Crystal; Space group; Case; Functional; Remark; Result; observed
MgZnTe2O8; #3; -; PBE; -; "mass per unit volume 5.655 g/cm3; mean nearest-neighbour (NN) spacing 1.943 angstrom; cell length a 4.764 angstrom; b 5.713 angstrom; c-axis length 5.114 angstrom; lattice angle β of the conventional cell 93.96 °"; -
GaI3O9; #173; +2.4% biaxial strain in the (0001) plane; CHGNet 0.3.0 (machine-learned potential); -; "ΔE vs. the undeformed cell 2.517 meV per atom; average in-plane stress (σxx + σyy)/2 (tensile > 0) 1.053 GPa"; -
AuNi2Sn; Fm-3m; -; PBEsol; -; heat of formation -0.15 eV/atom; -
Sr2HfTaO6; #123; -; vdW-DF-cx; doubtful: it includes the strain energy of another functional's geometry; heat of formation -3.48 eV/atom; -
MgZn3SSe3; #6; -; LDA; -; calculated energy band gap 1.55 eV; -
2H-WSe2; -; +2.4% biaxial strain in the (0001) plane, other dimensions held; PBE+D3(BJ); without LO-TO splitting; ω_max(Γ) 298 1/cm; unstrained WSe2 (P63/mmc): highest zone-centre phonon 310 cm⁻¹ (resonant Raman scattering)
CaFeCoSb2; I-4m2; -; PET-OMat-S (machine-learned potential); not the ground state; lowest ω_opt(Γ) (< 0 if imaginary) 80.10 1/cm; -
CdMn5Se6; #12; -; LAK; not the ground state; maximum atom-resolved spin moment 4.476 μB; -